Computed values

NiS<sub>2</sub> in Pnnm, #58, double counting: fixed, kelvin: 600; PBEsol+DMFT at 600 K with a fixed double counting, paramagnetic; m*/m<sub>DFT</sub> from DMFT 2.0; maximum persistent local moment μ<sub>loc</sub> (one Cartesian component, paramagnetic DMFT) 0.5 Bohr magnetons; largest instantaneous local magnetic moment along one axis from DMFT 1.13 Bohr magnetons
Ba<sub>5</sub>Nb<sub>4</sub>O<sub>15</sub> in P-3m1, #164; DFT-r2SCAN; magnetization M 0.00 μB per atom
dolomite-type BaTi(BO<sub>3</sub>)<sub>2</sub> in R-3, #148; r2SCAN+rVV10; average volume per atom 11.8 Å³/atom [experiment: volume = 11.92 Å³/atom (diffraction)]
IrZn in Pm-3m, #221; DFT-r2SCAN; magnetization M 0.00 μB per atom
LiMn<sub>2</sub>AgAs<sub>2</sub> in P4<sub>2</sub>22, #93; DFT-r2SCAN; average volume per atom 18.6 Å³/atom
Cs<sub>2</sub>SiTe<sub>3</sub> in C2/m, #12; r2SCAN+rVV10; average volume per atom 43.6 Å³/atom
LaNi<sub>2</sub>Si<sub>5</sub> in P4mm, #99; DFT-r2SCAN; formation energy from the elements -0.49 eV per atom
CuTa<sub>3</sub>O<sub>8</sub> in Amm2, #38, nonmagnetic calculation; DFT-PBE; mass density 8.83 g/cm3; energy of cohesion 6.83 eV per atom
LaNiAl<sub>2</sub> in Pmma, #51; DFT-r2SCAN; average volume per atom 19.6 Å³/atom
Tl<sub>2</sub>PdSe<sub>2</sub> in Cmc2<sub>1</sub>, #36; a Pourbaix diagram (r2SCAN+rVV10, with tabulated energies of ions and oxides); max. dissolved or volatilized atom fraction (O and H not counted, pH 7, E = −0.7 to 0.7 V) 73 %; V(O-containing solid products)/V(parent) at maximum ΔG<sub>pbx</sub> over −0.7 to 0.7 V, pH 7 0.0; worst-case Pourbaix instability (pH = 7, E = −0.7 to 0.7 V) 0.51 eV per atom
LiVPO<sub>4</sub> in Cmcm, #63; r2SCAN+U; mass density 3.59 g/cm3; E<sub>compound</sub> − E<sub>competing</sub> phases -9 meV/atom
Gd<sub>3</sub>W<sub>2</sub>B<sub>10</sub> in P2/m, #10; DFT-r2SCAN; modulus of rigidity (G) 174 GPa; elastic modulus 406 GPa